DFT results

Calculations on K3W4O12 in Im-3m (-2% uniaxial strain along [001]) with PET-MAD-S 1.6 (machine-learned potential) yield an elastic strain energy of 6.332 meV per atom and a uniaxial normal stress (compression negative) of -8.415 GPa.
Experiment gives BN (hexagonal layered, P63/mmc) a smallest direct gap of 6.36 eV (film, 300 K, photocurrent excitation spectroscopy). With GW (G₀W₀@PBE), we obtain for w-boron nitride in No. 186 ((10$\bar{1}$0) plane strained biaxially by +1.6%, remaining dimensions unchanged) a calculated minimum direct band gap of 10.10 eV.